Computed values

| Crystal | Space group | System | lab value | Functional | Volume per atom [Å^3/atom] |
|---|---|---|---|---|---|
| Cd2Mg2S3Te | Pmmm | at 8 GPa | - | CHGNet 0.3.0 (machine-learned potential) | 20 |
| RuO2 | P42/mnm | - | volume 10.45 Å³/atom (diffraction) | SevenNet-0 (machine-learned potential) | 11 |